First-principles data

At the WC level, a free-standing 2D crystal of germanium selenide in R-3m (2 layers) shows a VBM depth below vacuum of 4.6 eV. When GeSe (orthorhombic layered, Pnma) is measured, the ionisation energy is 5.48 eV (XPS).
According to HSE06 hybrid DFT, Sc-site Hf (HfSc) in Cu4RhSc in F-43m (1 in 4) has a near-Fermi-level density of states (DOS, window half-width ≈ 0.4 eV) of 0.508 states/eV per atom.